First-principles data

Within SevenNet-0 (machine-learned potential), Hf2InN [P63/mmc] (remark: without LO-TO splitting) is found to have a top zone-centre optical mode of 420 cm-1.
Au2V [P6/mmm] was studied in MACE-MPA-0 (machine-learned potential) (remark: not the ground state; without LO-TO splitting), where its top zone-centre optical mode equals 170 cm-1.
dolomite MgCaC2O6 [R-3] (+1.6% strain applied along the [11-20] axis) was studied in DFT (PBEsol) (remark: without LO-TO splitting), where its top zone-centre optical mode equals 1435 cm-1. Experiment gives unstrained MgCaC2O6 (R-3) a highest zone-centre phonon of 1441 cm⁻¹ (295 K, Raman).
Within MACE-MPA-0+D3(BJ) (machine-learned potential), BaBi2Nb2O9 (barium bismuth niobate) [I4/mmm] (remark: without LO-TO splitting) is found to have a top zone-centre optical mode of 772 cm-1.
Within EAM (force field), Al5Ag [P-3m1] (remark: without LO-TO splitting) is found to have a top zone-centre optical mode of 298 cm-1.
Within PET-MAD-S 1.6 (machine-learned potential), Pd2LaMg [R-3m] (remark: without LO-TO splitting) is found to have a top zone-centre optical mode of 271 cm-1.
B2 RhMn was studied in PET-OMat-S (machine-learned potential) (remark: without LO-TO splitting), where its top zone-centre optical mode equals 217 cm-1.
Ta4Sc5S [I4/mmm] was studied in PET-OMat-S (machine-learned potential) (remark: without LO-TO splitting), where its top zone-centre optical mode equals 400 cm-1.
ordered Hf0.5Ti0.5VN2 [Pmm2] was studied in GFN1-xTB (tight binding) (remark: without LO-TO splitting), where its top zone-centre optical mode equals 639 cm-1.
Within DFT (r2SCAN), PtCoFeV [Pmmm] (remark: doubtful; without LO-TO splitting) is found to have a top zone-centre optical mode of 245 cm-1.
Within DFT (PBEsol), Pt3Rb2S4 [Fmmm] (remark: without LO-TO splitting) is found to have a top zone-centre optical mode of 391 cm-1.
Within DFT (r2SCAN), V6NiBi2 [P-62m] (remark: without LO-TO splitting) is found to have a top zone-centre optical mode of 296 cm-1.
Pt2NbCd [P4/mmm] was studied in PET-OMAD-S (machine-learned potential) (remark: without LO-TO splitting), where its top zone-centre optical mode equals 216 cm-1.
Within PET-OMat-S (machine-learned potential), HgCd2Mg3Se6 [P3m1] (remark: without LO-TO splitting) is found to have a top zone-centre optical mode of 291 cm-1.
Within DFT (r2SCAN), AlB2-type CrB2 [P6/mmm] (remark: doubtful; without LO-TO splitting) is found to have a top zone-centre optical mode of 890 cm-1.
La3CuTiS7 [P63] was studied in SevenNet-0 (machine-learned potential) (remark: without LO-TO splitting), where its top zone-centre optical mode equals 407 cm-1.
cubic perovskite sodium niobate (8 GPa) was studied in WC (remark: without LO-TO splitting), where its top zone-centre optical mode equals 592 cm-1.
Sn4CuPt3Ba2 [P-4m2] was studied in PET-OMat-S (machine-learned potential) (remark: without LO-TO splitting), where its top zone-centre optical mode equals 161 cm-1.
Hf2Ca2S3O3 [Fmm2] was studied in PET-OMat-S (machine-learned potential) (remark: without LO-TO splitting), where its top zone-centre optical mode equals 710 cm-1.
SnCu14Mn [P4/mmm] was studied in DFT (PBEsol) (remark: without LO-TO splitting), where its top zone-centre optical mode equals 259 cm-1.
Within EAM (force field), NiPd5Fe6 [Immm] (remark: without LO-TO splitting) is found to have a top zone-centre optical mode of 247 cm-1.
Ni3Co3Mo2 [P-6m2] was studied in PET-OMat-S (machine-learned potential) (remark: without LO-TO splitting), where its top zone-centre optical mode equals 269 cm-1.
RhSrBaGe [R3m] was studied in PET-OMat-S (machine-learned potential) (remark: without LO-TO splitting), where its top zone-centre optical mode equals 200 cm-1.
La3Ni2N6 [I4/mmm] was studied in PET-MAD-S 1.6 (machine-learned potential) (remark: not the ground state; without LO-TO splitting), where its top zone-centre optical mode equals 486 cm-1.